Simulation summary

formula; space group; case; method; result; observed
rhombohedral InAlPAs; No. 160; +1% biaxial strain in the (0001) plane; GFN1-xTB (tight binding); lowest optical phonon frequency at Γ (imaginary shown as negative) 15.18 cm^-1; -
orthorhombic TiW; No. 65; +2% biaxial strain in the (010) plane; EAM (force field); lowest optical phonon frequency at Γ (imaginary shown as negative) 102.1 cm^-1; -
tetragonal GeScSbS4; No. 119; -; PET-OMat-S (machine-learned potential); lowest optical phonon frequency at Γ (imaginary shown as negative) -106.9 cm^-1; -
BaAl2B2O7; R32; +3% biaxial strain in the (0001) plane; GGA-PBEsol; "lowest optical phonon frequency at Γ (imaginary shown as negative) 59.87 cm^-1; mean clamped-ion dielectric constant 2.540; orientationally averaged refractive index in the long-wavelength limit 1.594; ne − no -0.114"; unstrained BaAl2B2O7 (R32): electronic permittivity 2.3 (along c, square of the refractive index at the longest measured wavelength)